[Boltzmann equation in PET-MAD, on a structure that the potential relaxed and DFT didn't] TiNiGe (F-43m), temperature: 300: average lattice thermal conductivity at 300 K from the Boltzmann transport equation with a machine-learned potential = 24.73 W/m·K, lattice thermal conductivity along the most conductive direction at 300 K from the Boltzmann transport equation with a machine-learned potential = 24.73 W/m·K, lattice thermal conductivity along the least conductive direction at 300 K (BTE, machine-learned potential) = 24.73 W/m·K, lattice thermal conductivity anisotropy ratio κ_max/κ_min at 300 K (BTE, machine-learned potential) = 1.00, directionally averaged lattice thermal conductivity κ_L of the isotopically pure crystal at 300 K from the phonon BTE with an ML potential = 28.08 W/m·K, mean relative phonon linewidth at 300 K (BTE, machine-learning potential) = 0.37 %
[Boltzmann equation in PET-OMat, on a structure that the potential relaxed and DFT didn't] AgCuVO₄ (Pnma), temperature: 300: average lattice thermal conductivity at 300 K from the Boltzmann transport equation with a machine-learned potential = 1.10 W/m·K, lattice thermal conductivity along the most conductive direction at 300 K from the Boltzmann transport equation with a machine-learned potential = 1.28 W/m·K, lattice thermal conductivity along the least conductive direction at 300 K (BTE, machine-learned potential) = 0.97 W/m·K, lattice thermal conductivity anisotropy ratio κ_max/κ_min at 300 K (BTE, machine-learned potential) = 1.31, directionally averaged lattice thermal conductivity κ_L of the isotopically pure crystal at 300 K from the phonon BTE with an ML potential = 1.10 W/m·K, mean relative phonon linewidth at 300 K (BTE, machine-learning potential) = 5.77 %
[Boltzmann equation in PET-MAD, on a structure that the potential relaxed and DFT didn't] TlGaSiO₄ (Pna2₁), temperature: 300: average lattice thermal conductivity at 300 K from the Boltzmann transport equation with a machine-learned potential = 0.81 W/m·K, lattice thermal conductivity along the most conductive direction at 300 K from the Boltzmann transport equation with a machine-learned potential = 0.88 W/m·K, lattice thermal conductivity along the least conductive direction at 300 K (BTE, machine-learned potential) = 0.74 W/m·K, lattice thermal conductivity anisotropy ratio κ_max/κ_min at 300 K (BTE, machine-learned potential) = 1.20, directionally averaged lattice thermal conductivity κ_L of the isotopically pure crystal at 300 K from the phonon BTE with an ML potential = 0.81 W/m·K, mean relative phonon linewidth at 300 K (BTE, machine-learning potential) = 5.10 %
[Boltzmann equation in PET-MAD, on a structure that the potential relaxed and DFT didn't] Si₂ON₂ (Pbcn), temperature: 300: average lattice thermal conductivity at 300 K from the Boltzmann transport equation with a machine-learned potential = 61.63 W/m·K, lattice thermal conductivity along the most conductive direction at 300 K from the Boltzmann transport equation with a machine-learned potential = 73.41 W/m·K, lattice thermal conductivity along the least conductive direction at 300 K (BTE, machine-learned potential) = 40.09 W/m·K, lattice thermal conductivity anisotropy ratio κ_max/κ_min at 300 K (BTE, machine-learned potential) = 1.83, directionally averaged lattice thermal conductivity κ_L of the isotopically pure crystal at 300 K from the phonon BTE with an ML potential = 62.43 W/m·K, mean relative phonon linewidth at 300 K (BTE, machine-learning potential) = 0.41 %
[Boltzmann equation in PET-MAD, on a structure that the potential relaxed and DFT didn't] Ba₄Al₆O₁₂Te (I4̄3m), temperature: 300: average lattice thermal conductivity at 300 K from the Boltzmann transport equation with a machine-learned potential = 3.38 W/m·K, lattice thermal conductivity along the most conductive direction at 300 K from the Boltzmann transport equation with a machine-learned potential = 3.38 W/m·K, lattice thermal conductivity along the least conductive direction at 300 K (BTE, machine-learned potential) = 3.38 W/m·K, lattice thermal conductivity anisotropy ratio κ_max/κ_min at 300 K (BTE, machine-learned potential) = 1.00, directionally averaged lattice thermal conductivity κ_L of the isotopically pure crystal at 300 K from the phonon BTE with an ML potential = 3.39 W/m·K, mean relative phonon linewidth at 300 K (BTE, machine-learning potential) = 1.60 %
[Boltzmann equation in PET-MAD, on a structure that the potential relaxed and DFT didn't] K10Zn4Ge4S17 (F222), temperature: 300: average lattice thermal conductivity at 300 K from the Boltzmann transport equation with a machine-learned potential = 0.35 W/m·K, lattice thermal conductivity along the most conductive direction at 300 K from the Boltzmann transport equation with a machine-learned potential = 0.36 W/m·K, lattice thermal conductivity along the least conductive direction at 300 K (BTE, machine-learned potential) = 0.33 W/m·K, lattice thermal conductivity anisotropy ratio κ_max/κ_min at 300 K (BTE, machine-learned potential) = 1.06, directionally averaged lattice thermal conductivity κ_L of the isotopically pure crystal at 300 K from the phonon BTE with an ML potential = 0.35 W/m·K, mean relative phonon linewidth at 300 K (BTE, machine-learning potential) = 7.39 %
[Boltzmann equation in PET-MAD, on a structure that the potential relaxed and DFT didn't] AgCd₂InS₄ (I4̄2m), temperature: 300: average lattice thermal conductivity at 300 K from the Boltzmann transport equation with a machine-learned potential = 1.23 W/m·K, lattice thermal conductivity along the most conductive direction at 300 K from the Boltzmann transport equation with a machine-learned potential = 1.25 W/m·K, lattice thermal conductivity along the least conductive direction at 300 K (BTE, machine-learned potential) = 1.21 W/m·K, lattice thermal conductivity anisotropy ratio κ_max/κ_min at 300 K (BTE, machine-learned potential) = 1.03, directionally averaged lattice thermal conductivity κ_L of the isotopically pure crystal at 300 K from the phonon BTE with an ML potential = 1.24 W/m·K, mean relative phonon linewidth at 300 K (BTE, machine-learning potential) = 3.08 %
[Boltzmann equation in PET-MAD, on a structure that the potential relaxed and DFT didn't] Li2Ca7O8 (P-3m1), temperature: 300, grain: 20: average lattice thermal conductivity at 300 K from the Boltzmann transport equation with a machine-learned potential = 11.92 W/m·K, lattice thermal conductivity along the most conductive direction at 300 K from the Boltzmann transport equation with a machine-learned potential = 13.03 W/m·K, lattice thermal conductivity along the least conductive direction at 300 K (BTE, machine-learned potential) = 9.70 W/m·K, lattice thermal conductivity anisotropy ratio κ_max/κ_min at 300 K (BTE, machine-learned potential) = 1.34, directionally averaged lattice thermal conductivity κ_L of the isotopically pure crystal at 300 K from the phonon BTE with an ML potential = 12.17 W/m·K, mean relative phonon linewidth at 300 K (BTE, machine-learning potential) = 2.14 %
[Boltzmann equation in PET-MAD, on a structure that the potential relaxed and DFT didn't] Pt₁₅Sn₁₄S₁₈ (R3), temperature: 300: average lattice thermal conductivity at 300 K from the Boltzmann transport equation with a machine-learned potential = 2.24 W/m·K, lattice thermal conductivity along the most conductive direction at 300 K from the Boltzmann transport equation with a machine-learned potential = 2.28 W/m·K, lattice thermal conductivity along the least conductive direction at 300 K (BTE, machine-learned potential) = 2.22 W/m·K, lattice thermal conductivity anisotropy ratio κ_max/κ_min at 300 K (BTE, machine-learned potential) = 1.03, directionally averaged lattice thermal conductivity κ_L of the isotopically pure crystal at 300 K from the phonon BTE with an ML potential = 2.25 W/m·K, mean relative phonon linewidth at 300 K (BTE, machine-learning potential) = 0.89 %
[Boltzmann equation in PET-MAD, on a structure that the potential relaxed and DFT didn't] PtSiS (Pca2₁), temperature: 300: average lattice thermal conductivity at 300 K from the Boltzmann transport equation with a machine-learned potential = 36.53 W/m·K, lattice thermal conductivity along the most conductive direction at 300 K from the Boltzmann transport equation with a machine-learned potential = 41.68 W/m·K, lattice thermal conductivity along the least conductive direction at 300 K (BTE, machine-learned potential) = 27.38 W/m·K, lattice thermal conductivity anisotropy ratio κ_max/κ_min at 300 K (BTE, machine-learned potential) = 1.52, directionally averaged lattice thermal conductivity κ_L of the isotopically pure crystal at 300 K from the phonon BTE with an ML potential = 37.63 W/m·K, mean relative phonon linewidth at 300 K (BTE, machine-learning potential) = 0.24 %
[Boltzmann equation in PET-OMat, on a structure that the potential relaxed and DFT didn't] Na₂BaCe₂As₄ (R3̄m), temperature: 300: average lattice thermal conductivity at 300 K from the Boltzmann transport equation with a machine-learned potential = 3.13 W/m·K, lattice thermal conductivity along the most conductive direction at 300 K from the Boltzmann transport equation with a machine-learned potential = 3.99 W/m·K, lattice thermal conductivity along the least conductive direction at 300 K (BTE, machine-learned potential) = 1.42 W/m·K, lattice thermal conductivity anisotropy ratio κ_max/κ_min at 300 K (BTE, machine-learned potential) = 2.81, directionally averaged lattice thermal conductivity κ_L of the isotopically pure crystal at 300 K from the phonon BTE with an ML potential = 3.14 W/m·K, mean relative phonon linewidth at 300 K (BTE, machine-learning potential) = 1.11 %
[Boltzmann equation in PET-OMat, on a structure that the potential relaxed and DFT didn't] Mg₄VO₅ (I4/mmm), temperature: 300: average lattice thermal conductivity at 300 K from the Boltzmann transport equation with a machine-learned potential = 21.82 W/m·K, lattice thermal conductivity along the most conductive direction at 300 K from the Boltzmann transport equation with a machine-learned potential = 24.41 W/m·K, lattice thermal conductivity along the least conductive direction at 300 K (BTE, machine-learned potential) = 16.63 W/m·K, lattice thermal conductivity anisotropy ratio κ_max/κ_min at 300 K (BTE, machine-learned potential) = 1.47, directionally averaged lattice thermal conductivity κ_L of the isotopically pure crystal at 300 K from the phonon BTE with an ML potential = 22.81 W/m·K, mean relative phonon linewidth at 300 K (BTE, machine-learning potential) = 1.12 %
[Boltzmann equation in PET-MAD, on a structure that the potential relaxed and DFT didn't] La2O2Te (I4/mmm), temperature: 300: average lattice thermal conductivity at 300 K from the Boltzmann transport equation with a machine-learned potential = 9.12 W/m·K, lattice thermal conductivity along the most conductive direction at 300 K from the Boltzmann transport equation with a machine-learned potential = 11.03 W/m·K, lattice thermal conductivity along the least conductive direction at 300 K (BTE, machine-learned potential) = 5.29 W/m·K, lattice thermal conductivity anisotropy ratio κ_max/κ_min at 300 K (BTE, machine-learned potential) = 2.08, directionally averaged lattice thermal conductivity κ_L of the isotopically pure crystal at 300 K from the phonon BTE with an ML potential = 9.30 W/m·K, mean relative phonon linewidth at 300 K (BTE, machine-learning potential) = 1.40 %
[Boltzmann equation in PET-MAD, on a structure that the potential relaxed and DFT didn't] K₄Zn₉Sb₁₄ (R3m), temperature: 300: average lattice thermal conductivity at 300 K from the Boltzmann transport equation with a machine-learned potential = 1.16 W/m·K, lattice thermal conductivity along the most conductive direction at 300 K from the Boltzmann transport equation with a machine-learned potential = 1.31 W/m·K, lattice thermal conductivity along the least conductive direction at 300 K (BTE, machine-learned potential) = 1.09 W/m·K, lattice thermal conductivity anisotropy ratio κ_max/κ_min at 300 K (BTE, machine-learned potential) = 1.19, directionally averaged lattice thermal conductivity κ_L of the isotopically pure crystal at 300 K from the phonon BTE with an ML potential = 1.17 W/m·K, mean relative phonon linewidth at 300 K (BTE, machine-learning potential) = 2.40 %
[Boltzmann equation in PET-OMat, on a structure that the potential relaxed and DFT didn't] Li₂HfTiRhIrGeSi (R3m), temperature: 300: average lattice thermal conductivity at 300 K from the Boltzmann transport equation with a machine-learned potential = 8.47 W/m·K, lattice thermal conductivity along the most conductive direction at 300 K from the Boltzmann transport equation with a machine-learned potential = 9.30 W/m·K, lattice thermal conductivity along the least conductive direction at 300 K (BTE, machine-learned potential) = 6.81 W/m·K, lattice thermal conductivity anisotropy ratio κ_max/κ_min at 300 K (BTE, machine-learned potential) = 1.36, directionally averaged lattice thermal conductivity κ_L of the isotopically pure crystal at 300 K from the phonon BTE with an ML potential = 8.58 W/m·K, mean relative phonon linewidth at 300 K (BTE, machine-learning potential) = 0.81 %
[Boltzmann equation in PET-MAD, on a structure that the potential relaxed and DFT didn't] LiYF4 (P4/nbm), temperature: 300: average lattice thermal conductivity at 300 K from the Boltzmann transport equation with a machine-learned potential = 7.40 W/m·K, lattice thermal conductivity along the most conductive direction at 300 K from the Boltzmann transport equation with a machine-learned potential = 8.86 W/m·K, lattice thermal conductivity along the least conductive direction at 300 K (BTE, machine-learned potential) = 4.48 W/m·K, lattice thermal conductivity anisotropy ratio κ_max/κ_min at 300 K (BTE, machine-learned potential) = 1.98, directionally averaged lattice thermal conductivity κ_L of the isotopically pure crystal at 300 K from the phonon BTE with an ML potential = 7.42 W/m·K, mean relative phonon linewidth at 300 K (BTE, machine-learning potential) = 2.70 % [measured: LiYF4 (tetragonal, I41/a): thermal conductivity = 6.3 W/(m K) (single crystal, 300 K, undoped)]
[Boltzmann equation in PET-MAD, on a structure that the potential relaxed and DFT didn't] LaGa(BO3)2 (R-3), temperature: 300: average lattice thermal conductivity at 300 K from the Boltzmann transport equation with a machine-learned potential = 1.99 W/m·K, lattice thermal conductivity along the most conductive direction at 300 K from the Boltzmann transport equation with a machine-learned potential = 2.22 W/m·K, lattice thermal conductivity along the least conductive direction at 300 K (BTE, machine-learned potential) = 1.54 W/m·K, lattice thermal conductivity anisotropy ratio κ_max/κ_min at 300 K (BTE, machine-learned potential) = 1.44, directionally averaged lattice thermal conductivity κ_L of the isotopically pure crystal at 300 K from the phonon BTE with an ML potential = 2.02 W/m·K, mean relative phonon linewidth at 300 K (BTE, machine-learning potential) = 5.73 %
[Boltzmann equation in PET-MAD, on a structure that the potential relaxed and DFT didn't] Mn₄Si₇ (P4̄c2), temperature: 300: average lattice thermal conductivity at 300 K from the Boltzmann transport equation with a machine-learned potential = 2.32 W/m·K, lattice thermal conductivity along the most conductive direction at 300 K from the Boltzmann transport equation with a machine-learned potential = 2.61 W/m·K, lattice thermal conductivity along the least conductive direction at 300 K (BTE, machine-learned potential) = 1.75 W/m·K, lattice thermal conductivity anisotropy ratio κ_max/κ_min at 300 K (BTE, machine-learned potential) = 1.49, directionally averaged lattice thermal conductivity κ_L of the isotopically pure crystal at 300 K from the phonon BTE with an ML potential = 2.33 W/m·K, mean relative phonon linewidth at 300 K (BTE, machine-learning potential) = 2.90 % [measured: MnSi1.75 (alloy): thermal conductivity = 3.25 W/(m K) (single crystal, along a, lattice part, Wiedemann-Franz carrier part subtracted)]
[Boltzmann equation in PET-MAD, on a structure that the potential relaxed and DFT didn't] HgZnAs₄ (P4₁), temperature: 300: average lattice thermal conductivity at 300 K from the Boltzmann transport equation with a machine-learned potential = 2.16 W/m·K, lattice thermal conductivity along the most conductive direction at 300 K from the Boltzmann transport equation with a machine-learned potential = 2.20 W/m·K, lattice thermal conductivity along the least conductive direction at 300 K (BTE, machine-learned potential) = 2.15 W/m·K, lattice thermal conductivity anisotropy ratio κ_max/κ_min at 300 K (BTE, machine-learned potential) = 1.03, directionally averaged lattice thermal conductivity κ_L of the isotopically pure crystal at 300 K from the phonon BTE with an ML potential = 2.17 W/m·K, mean relative phonon linewidth at 300 K (BTE, machine-learning potential) = 1.91 %
[Boltzmann equation in PET-MAD, on a structure that the potential relaxed and DFT didn't] Li₂MgNbO₂F₃ (Imm2), temperature: 300: average lattice thermal conductivity at 300 K from the Boltzmann transport equation with a machine-learned potential = 4.50 W/m·K, directionally averaged lattice thermal conductivity κ_L of the isotopically pure crystal at 300 K from the phonon BTE with an ML potential = 4.53 W/m·K, mean relative phonon linewidth at 300 K (BTE, machine-learning potential) = 3.23 %, relative coherence contribution to the lattice thermal conductivity at 300 K (BTE, machine-learned potential) = 13.74 %, 4-phonon scattering normalised by total scattering for heat-transporting modes at 300 K (phonon Boltzmann equation, MLFF) = 18.2 %, cutoff MFP giving half of the total lattice thermal conductivity at 300 K by the BTE with a machine-learned force field = 7.3 nm
[Boltzmann equation in PET-MAD, on a structure that the potential relaxed and DFT didn't] garnet-type Li₃Y₃Te₂O₁₂, temperature: 300: average lattice thermal conductivity at 300 K from the Boltzmann transport equation with a machine-learned potential = 7.41 W/m·K, lattice thermal conductivity along the most conductive direction at 300 K from the Boltzmann transport equation with a machine-learned potential = 7.41 W/m·K, lattice thermal conductivity along the least conductive direction at 300 K (BTE, machine-learned potential) = 7.41 W/m·K, lattice thermal conductivity anisotropy ratio κ_max/κ_min at 300 K (BTE, machine-learned potential) = 1.00, directionally averaged lattice thermal conductivity κ_L of the isotopically pure crystal at 300 K from the phonon BTE with an ML potential = 7.45 W/m·K, mean relative phonon linewidth at 300 K (BTE, machine-learning potential) = 1.55 %
[Boltzmann equation in PET-MAD, on a structure that the potential relaxed and DFT didn't] Pt2TiO6 (C2/m), temperature: 300: average lattice thermal conductivity at 300 K from the Boltzmann transport equation with a machine-learned potential = 28.29 W/m·K, lattice thermal conductivity along the most conductive direction at 300 K from the Boltzmann transport equation with a machine-learned potential = 50.57 W/m·K, lattice thermal conductivity along the least conductive direction at 300 K (BTE, machine-learned potential) = 13.00 W/m·K, lattice thermal conductivity anisotropy ratio κ_max/κ_min at 300 K (BTE, machine-learned potential) = 3.89, directionally averaged lattice thermal conductivity κ_L of the isotopically pure crystal at 300 K from the phonon BTE with an ML potential = 28.48 W/m·K, mean relative phonon linewidth at 300 K (BTE, machine-learning potential) = 1.86 %
[Boltzmann equation in PET-MAD, on a structure that the potential relaxed and DFT didn't] PbLa4Si3O13 (P63), temperature: 300: average lattice thermal conductivity at 300 K from the Boltzmann transport equation with a machine-learned potential = 0.84 W/m·K, lattice thermal conductivity along the most conductive direction at 300 K from the Boltzmann transport equation with a machine-learned potential = 1.15 W/m·K, lattice thermal conductivity along the least conductive direction at 300 K (BTE, machine-learned potential) = 0.69 W/m·K, lattice thermal conductivity anisotropy ratio κ_max/κ_min at 300 K (BTE, machine-learned potential) = 1.68, directionally averaged lattice thermal conductivity κ_L of the isotopically pure crystal at 300 K from the phonon BTE with an ML potential = 0.84 W/m·K, mean relative phonon linewidth at 300 K (BTE, machine-learning potential) = 6.89 %
[Boltzmann equation in PET-OMat, on a structure that the potential relaxed and DFT didn't] ZnPtF₆ (R3̄), temperature: 300: average lattice thermal conductivity at 300 K from the Boltzmann transport equation with a machine-learned potential = 5.53 W/m·K, lattice thermal conductivity along the most conductive direction at 300 K from the Boltzmann transport equation with a machine-learned potential = 6.85 W/m·K, lattice thermal conductivity along the least conductive direction at 300 K (BTE, machine-learned potential) = 4.87 W/m·K, lattice thermal conductivity anisotropy ratio κ_max/κ_min at 300 K (BTE, machine-learned potential) = 1.41, directionally averaged lattice thermal conductivity κ_L of the isotopically pure crystal at 300 K from the phonon BTE with an ML potential = 5.54 W/m·K, mean relative phonon linewidth at 300 K (BTE, machine-learning potential) = 3.30 %
[Boltzmann equation in PET-OMat, on a structure that the potential relaxed and DFT didn't] Ni₃B₂O₆ (Pnnm), temperature: 300: average lattice thermal conductivity at 300 K from the Boltzmann transport equation with a machine-learned potential = 9.47 W/m·K, lattice thermal conductivity along the most conductive direction at 300 K from the Boltzmann transport equation with a machine-learned potential = 10.12 W/m·K, lattice thermal conductivity along the least conductive direction at 300 K (BTE, machine-learned potential) = 9.14 W/m·K, lattice thermal conductivity anisotropy ratio κ_max/κ_min at 300 K (BTE, machine-learned potential) = 1.11, directionally averaged lattice thermal conductivity κ_L of the isotopically pure crystal at 300 K from the phonon BTE with an ML potential = 9.70 W/m·K, mean relative phonon linewidth at 300 K (BTE, machine-learning potential) = 1.47 %
[Boltzmann equation in PET-MAD, on a structure that the potential relaxed and DFT didn't] K₃InSb₂ (Ibam), temperature: 300: average lattice thermal conductivity at 300 K from the Boltzmann transport equation with a machine-learned potential = 0.55 W/m·K, lattice thermal conductivity along the most conductive direction at 300 K from the Boltzmann transport equation with a machine-learned potential = 0.62 W/m·K, lattice thermal conductivity along the least conductive direction at 300 K (BTE, machine-learned potential) = 0.44 W/m·K, lattice thermal conductivity anisotropy ratio κ_max/κ_min at 300 K (BTE, machine-learned potential) = 1.41, directionally averaged lattice thermal conductivity κ_L of the isotopically pure crystal at 300 K from the phonon BTE with an ML potential = 0.55 W/m·K, mean relative phonon linewidth at 300 K (BTE, machine-learning potential) = 4.90 %
[Boltzmann equation in PET-MAD, on a structure that the potential relaxed and DFT didn't] ZnBe₄Se₅ (R3m), temperature: 300: average lattice thermal conductivity at 300 K from the Boltzmann transport equation with a machine-learned potential = 32.21 W/m·K, lattice thermal conductivity along the most conductive direction at 300 K from the Boltzmann transport equation with a machine-learned potential = 39.15 W/m·K, lattice thermal conductivity along the least conductive direction at 300 K (BTE, machine-learned potential) = 18.33 W/m·K, lattice thermal conductivity anisotropy ratio κ_max/κ_min at 300 K (BTE, machine-learned potential) = 2.14, directionally averaged lattice thermal conductivity κ_L of the isotopically pure crystal at 300 K from the phonon BTE with an ML potential = 41.04 W/m·K, mean relative phonon linewidth at 300 K (BTE, machine-learning potential) = 0.40 %
[Boltzmann equation in PET-MAD, on a structure that the potential relaxed and DFT didn't] ScAuSn (F4̄3m), temperature: 300: average lattice thermal conductivity at 300 K from the Boltzmann transport equation with a machine-learned potential = 11.71 W/m·K, lattice thermal conductivity along the most conductive direction at 300 K from the Boltzmann transport equation with a machine-learned potential = 11.71 W/m·K, lattice thermal conductivity along the least conductive direction at 300 K (BTE, machine-learned potential) = 11.71 W/m·K, lattice thermal conductivity anisotropy ratio κ_max/κ_min at 300 K (BTE, machine-learned potential) = 1.00, directionally averaged lattice thermal conductivity κ_L of the isotopically pure crystal at 300 K from the phonon BTE with an ML potential = 11.81 W/m·K, mean relative phonon linewidth at 300 K (BTE, machine-learning potential) = 0.68 % [measured: thermal conductivity = 11 W/(m K) (polycrystal, 295 K, less the electrons' part, flash diffusivity with Dulong-Petit heat capacity)]
[Boltzmann equation in PET-MAD, on a structure that the potential relaxed and DFT didn't] Cs₂MgCl₄ (I4/mmm), temperature: 300: average lattice thermal conductivity at 300 K from the Boltzmann transport equation with a machine-learned potential = 1.08 W/m·K, lattice thermal conductivity along the most conductive direction at 300 K from the Boltzmann transport equation with a machine-learned potential = 1.29 W/m·K, lattice thermal conductivity along the least conductive direction at 300 K (BTE, machine-learned potential) = 0.65 W/m·K, lattice thermal conductivity anisotropy ratio κ_max/κ_min at 300 K (BTE, machine-learned potential) = 1.98, directionally averaged lattice thermal conductivity κ_L of the isotopically pure crystal at 300 K from the phonon BTE with an ML potential = 1.09 W/m·K, mean relative phonon linewidth at 300 K (BTE, machine-learning potential) = 6.15 %
[Boltzmann equation in PET-MAD, on a structure that the potential relaxed and DFT didn't] GeSiO₄ (I4̄), temperature: 300, grain: 20: average lattice thermal conductivity at 300 K from the Boltzmann transport equation with a machine-learned potential = 14.48 W/m·K, lattice thermal conductivity along the most conductive direction at 300 K from the Boltzmann transport equation with a machine-learned potential = 16.14 W/m·K, lattice thermal conductivity along the least conductive direction at 300 K (BTE, machine-learned potential) = 11.14 W/m·K, lattice thermal conductivity anisotropy ratio κ_max/κ_min at 300 K (BTE, machine-learned potential) = 1.45, directionally averaged lattice thermal conductivity κ_L of the isotopically pure crystal at 300 K from the phonon BTE with an ML potential = 14.64 W/m·K, mean relative phonon linewidth at 300 K (BTE, machine-learning potential) = 1.60 %
[Boltzmann equation in PET-MAD, on a structure that the potential relaxed and DFT didn't] GaAlTeO₆ (Cmmm), temperature: 300: average lattice thermal conductivity at 300 K from the Boltzmann transport equation with a machine-learned potential = 23.37 W/m·K, lattice thermal conductivity along the most conductive direction at 300 K from the Boltzmann transport equation with a machine-learned potential = 26.00 W/m·K, lattice thermal conductivity along the least conductive direction at 300 K (BTE, machine-learned potential) = 21.24 W/m·K, lattice thermal conductivity anisotropy ratio κ_max/κ_min at 300 K (BTE, machine-learned potential) = 1.22, directionally averaged lattice thermal conductivity κ_L of the isotopically pure crystal at 300 K from the phonon BTE with an ML potential = 23.85 W/m·K, mean relative phonon linewidth at 300 K (BTE, machine-learning potential) = 0.90 %
[Boltzmann equation in PET-MAD, on a structure that the potential relaxed and DFT didn't] RbMo₂F₇ (I4/mmm), temperature: 300: average lattice thermal conductivity at 300 K from the Boltzmann transport equation with a machine-learned potential = 2.92 W/m·K, lattice thermal conductivity along the most conductive direction at 300 K from the Boltzmann transport equation with a machine-learned potential = 3.86 W/m·K, lattice thermal conductivity along the least conductive direction at 300 K (BTE, machine-learned potential) = 1.05 W/m·K, lattice thermal conductivity anisotropy ratio κ_max/κ_min at 300 K (BTE, machine-learned potential) = 3.66, directionally averaged lattice thermal conductivity κ_L of the isotopically pure crystal at 300 K from the phonon BTE with an ML potential = 2.94 W/m·K, mean relative phonon linewidth at 300 K (BTE, machine-learning potential) = 2.94 %